Simulation summary

Calculations on 1T-HfSe2 in P-3m1 with PBEsol0 yield a theoretical energy band gap of 1.5 eV. When HfSe2 (P-3m1) is measured, the band gap is 1.24 eV (300 K, transmittance and thermoreflectance). Calculations on NiIr$_{2}$HfSi$_{4}$ in Pm, no. 6 (+0.8% biaxial strain in the (010) plane) with PET-MAD-S 1.6 (machine-learned potential) yield an energy relative to the unstrained structure of 1.311 meV/atom and an average in-plane normal stress (+ tensile, − compressive) of 1.813 GPa. With GFN1-xTB (tight binding), we obtain for MoWS$_{2}$Se$_{2}$ in P$\bar{6}$m2, no. 187 (-4.5% biaxial strain in the (0001) plane) a theoretical direct band gap of 1.450 eV. Measurements on MoWS2Se2 (alloy, P63/mmc) find an optical gap of 1.74 eV (nanostructure, UV-Vis absorbance). Calculations on NiCoGeSi in P2$_{1}$, no. 4 (+2% biaxial strain in the (001) plane, other dimensions held) with PBE yield a mean nearest-neighbour distance of 2.387 Å, a smallest first-neighbour distance of germanium of 2.405 Å and a maximum first-shell Ge–neighbour separation r$_{max}$ of 2.945 Å. With LAK, we obtain for Heusler SnCo$_{2}$Ti (at 4.5 GPa) (remark: doubtful: the average over energy may be far from the value at the Fermi level itself, and can even change the other way) a spin polarization P close to the Fermi level of 98.86 %. With PBEsol, we obtain for a sheet of NbW3S8 (-1.2% uniaxial strain along a shortest lattice vector) a unit-cell edge length a of 3.156 Å, a cell length b of 11.11 Å, a mean nearest-neighbour distance of 2.401 Å, a vertical height h between the lowest and highest atoms of 3.143 Å, a smallest first-neighbour distance of niobium of 2.425 Å and a maximum first-shell Nb–neighbour separation r$_{max}$ of 2.470 Å. With PET-OMat-S (machine-learned potential), we obtain for MnMgAs$_{2}$ in R3m, no. 160 (remark: without LO-TO splitting) an ω$_{max}$(Γ) of 273 cm⁻¹. Calculations on Ni$_{4}$Mn in I4/mmm, no. 139 with LDA yield a mean density of states in a window of roughly ±0.2 eV centred on E$_{F}$ of 1.809 states/eV per atom, a spin polarization P close to the Fermi level of -29.73 % and a highest spin magnetic moment among all atomic sites of 2.485 Bohr magnetons. Experimentally, Ni0.8Mn0.2 (alloy) has an ordered moment of 0.98 μB (for Mn, 96 K, in 20 kOe field, neutron diffuse scattering). Calculations on příbramite (CuSbSe2) in Pnma (-1% biaxial strain in the (010) plane) with PBE yield a maximum first-shell Cu–neighbour separation r$_{max}$ of 2.442 Å and a perpendicular strain ε$_{⊥}$ along the (010) normal of 0.701 %. Calculations on Ni$_{3}$PdSi$_{4}$ in Pmc2$_{1}$, no. 26 with r2SCAN yield a mean density of states in a window of roughly ±0.4 eV centred on E$_{F}$ of 0.262 states/eV per atom. With PBE, we obtain for Ni$_{2}$Fe in Cmmm, no. 65 (+1.5% biaxial strain in the (100) plane) a theoretical energy band gap of 0.0 eV. With PBE, we obtain for Zn$_{4}$Cd$_{4}$S$_{7}$Se in P3m1, no. 156 a hole eff. mass (directional harmonic avg.) of 0.424 m₀.